Within r²SCAN+SOC, TaTiC$_{2}$ (P$\bar{6}$m2) is found to have a ΔH$_{f}$ of -0.76 eV/atom.

Experiment gives PdAl (P213) a = 4.867 Å (FeSi type (B20), high-temperature phase). Experiment gives PdAl (rhombohedral, R-3) a density of 7.75 g/cm³ (298 K, X-ray density, X-ray diffraction). Within PBEsol, PdAl (P213) is found to have a crystallographic density D$_{x}$ of 7.762 g cm⁻³, an average nearest-neighbor distance ⟨d$_{NN}$⟩ of 2.548 Å, a unit-cell parameter a of 4.851 Å and a mean bond length between the Pd site and its 7 nearest neighbours of 2.598 Å.

Zr$_{2}$NbCN$_{2}$ (P3m1) was studied in PET-OMAD-S (machine-learned potential), where its ΔH$_{f}$ equals -1.49 eV/atom.

rock-salt TaC (Fm$\bar{3}$m) was studied in PBEsol (remark: without LO-TO splitting), where its maximum zone-center phonon frequency (no LO-TO splitting) equals 561 cm-1.

Ag$_{3}$Rh (Pm$\bar{3}$m) was studied in PBE, where its ΔH$_{f}$ equals 0.22 eV/atom.

Experiment gives InP (F-43m) a volume of 25.41 Å³/atom (diffraction). wurtzite InP (P63mc) was studied in PBEsol, where its volume equals 25.4 Å³/atom.

Measurements on C (diamond, Fd-3m) find a highest zone-centre phonon of 1332 cm⁻¹ (single crystal, T2g, Raman). Within PBEsol, lonsdaleite (C) (P63/mmc) (remark: without LO-TO splitting) is found to have a maximum zone-center phonon frequency (no LO-TO splitting) of 1310 cm-1.

As measured, LaB6 (Pm-3m) has a volume of 10.26 Å³/atom (diffraction). Within PET-OMAD-S (machine-learned potential), LaB$_{6}$ (Pm$\bar{3}$m) is found to have a volume of 10.3 Å³/atom.

Tl$_{2}$CdCl$_{4}$ (I4/mmm) was studied in rSCAN, where its calculated minimum vertical band gap equals 3.475 eV.

ordered Sc$_{0.25}$Ga$_{0.5}$Al$_{0.25}$N (Cmmm) was studied in LDA (remark: doubtful: the gap is so narrow that the bands may be inverted), where its orientationally averaged effective hole mass (harmonic average) equals 0.421 mₑ.

Within PBEsol, ordered LiBr$_{0.25}$Cl$_{0.75}$ (Pm$\bar{3}$m) is found to have a G$_{H}$ of 22.31 GPa, a modulus of elasticity (Hill average) of 54.77 GPa, a highest phonon frequency at q = 0 for the cell used in the calculation of 307.1 cm-1, a mixing enthalpy with respect to Fm$\bar{3}$m LiCl and Fm$\bar{3}$m LiBr of 12.24 meV atom⁻¹, a Poisson's ratio ν$_{H}$ in the Hill approximation of 0.227 and a v$_{L}$ (polycrystal) of 4.943 km/s.

D022 NbPd3 (I4/mmm) was studied in LDA (VWN), where its density of electronic states g(E) within roughly 0.2 eV on either side of the Fermi level equals 0.469 states/eV per atom and its ⟨v$_{F}$⟩ equals 4.582 10⁵ m/s.

Within LDA, wurtzite BP (at 1.5 GPa) is found to have a lowest zone-center optical phonon frequency (negative if imaginary) of 212.8 cm-1.

hexagonal NiS (-2.4% uniaxial strain along [1-100]) was studied in r2SCAN (remark: doubtful), where its ⟨v$_{F}$⟩ equals 3.209 10⁵ m/s.

CsAu (Pm$\bar{3}$m) (+2.4% biaxial strain in the (110) plane, other dimensions held) was studied in TASK, where its orientationally averaged effective hole mass (harmonic average) equals 0.286 mₑ.

Within PBEsol, B2 RuAl (Pm-3m) (+0.8% biaxial strain in the (001) plane) (remark: doubtful) is found to have an energy relative to the unstrained structure of 1.725 meV atom⁻¹.

Within SCAN, Mo$_{2}$RuCu (P4mm) is found to have a density of electronic states g(E) within roughly 0.2 eV on either side of the Fermi level of 0.894 states/eV per atom and a ⟨v$_{F}$⟩ of 2.767 10⁵ m/s.

ZrWAlC (P$\bar{6}$m2) was studied in PBE, where its density of electronic states g(E) within roughly 0.2 eV on either side of the Fermi level equals 0.563 states/eV per atom.

Within r2SCAN, Hf2CN (R-3m) is found to have a (ρλ)_ab of 10.10 10⁻¹⁶ Ω m² and a ρ × λ parallel to the c axis of 10.74 10⁻¹⁶ Ω m².

Within PBEsol, SrGe$_{4}$ (I4/mmm) is found to have a ΔH$_{f}$ of -0.24 eV/atom.

Within PBE, ordered Mg$_{0.5}$Cd$_{0.5}$Se (R$\bar{3}$m) is found to have a ΔH$_{f}$ of -0.89 eV/atom.

Within PBE, LaIrSi$_{3}$ (I4mm) (+2% biaxial strain in the (001) plane, other dimensions held) is found to have a density of electronic states g(E) within roughly 0.2 eV on either side of the Fermi level of 0.344 states/eV per atom, an energy relative to the unstrained structure of 12.08 meV atom⁻¹ and an avg. in-plane stress (+ = tension) of 5.110 GPa.

LaNbSe$_{4}$ (C2/c) was studied in r2SCAN, where its crystallographic density D$_{x}$ equals 5.640 g cm⁻³, its average nearest-neighbor distance ⟨d$_{NN}$⟩ equals 2.596 Å, its unit-cell parameter a equals 8.439 Å, its unit-cell parameter b equals 14.47 Å, its c lattice constant equals 6.516 Å and its conventional unit-cell parameter β equals 125.8 °.

Within PET-OMAD-S (machine-learned potential), delafossite CuAlO$_{2}$ (R$\bar{3}$m) is found to have a G$_{H}$ of 76.56 GPa, a modulus of elasticity (Hill average) of 201.1 GPa, a highest phonon frequency at q = 0 for the cell used in the calculation of 746.8 cm-1, a Poisson's ratio ν$_{H}$ in the Hill approximation of 0.314, a v$_{L}$ (polycrystal) of 7.414 km/s and a v$_{t}$ (polycrystal) of 3.864 km/s.

Within r2SCAN, La$_{2}$Se$_{2}$S (P$\bar{3}$m1) is found to have a conduction-band effective mass of 0.59 mₑ.

Experimentally, Si0.5Ge0.5 (alloy, amorphous) has an optical gap of 1.45 eV (film, hydrogenated a-Si,Ge:H, about 50 at.% Ge, glow discharge, Tauc plot). ordered Si$_{0.5}$Ge$_{0.5}$ (P$\bar{3}$m1) was studied in GW (G0W0@PBE), where its calculated energy band gap equals 0.63 eV.

In the lab, unstrained AlAs (F-43m) shows a volume of 22.67 Å³/atom (diffraction). Within PBE+D4, AlAs (-0.8% biaxial strain in the (110) plane) is found to have a volume of 22.5 Å³/atom.

Experimentally, MgSiO3 (R-3) has a density of 3.795 g/cm³ (ilmenite structure, 298 K) and a = 4.736, c = 13.55 Å (akimotoite (ilmenite type), 298 K). akimotoite (MgSiO$_{3}$) was studied in PBEsol, where its crystallographic density D$_{x}$ equals 3.773 g cm⁻³, its average nearest-neighbor distance ⟨d$_{NN}$⟩ equals 1.818 Å, its unit-cell parameter a equals 4.748 Å, its c lattice constant equals 13.58 Å and its mean bond length between the Si site and its 6 nearest neighbours equals 1.803 Å.

In the lab, unstrained SnS2 (CdI2 type (C6), P-3m1) shows a smallest direct gap of 2.88 eV (direct transition, optical absorption). berndtite (SnS$_{2}$) (P$\bar{3}$m1) (-0.75% uniaxial strain along [1-100]) was studied in GW (G0W0@PBE), where its calculated minimum vertical band gap equals 2.534 eV.

merenskyite (PdTe$_{2}$) (+2.4% biaxial strain in the (0001) plane) was studied in PBE (remark: without LO-TO splitting), where its maximum zone-center phonon frequency (no LO-TO splitting) equals 167 cm-1.

hexagonal close-packed Y was studied in r2SCAN, where its density of electronic states g(E) within roughly 0.2 eV on either side of the Fermi level equals 1.869 states/eV per atom, its Drude ħω_p (rms average over x, y and z) equals 3.919 eV, its bare in-plane plasma frequency ω$_{p}$,ab equals 3.223 eV, its ω$_{p}$ ∥ c equals 5.030 eV, its product of resistivity and electron mean free path, averaged over directions equals 10.77 10⁻¹⁶ Ω m² and its (ρλ)_ab equals 16.38 10⁻¹⁶ Ω m².

Within PBE0@PBE, MgCN$_{2}$ (R$\bar{3}$m) is found to have a calculated energy band gap of 5.78 eV.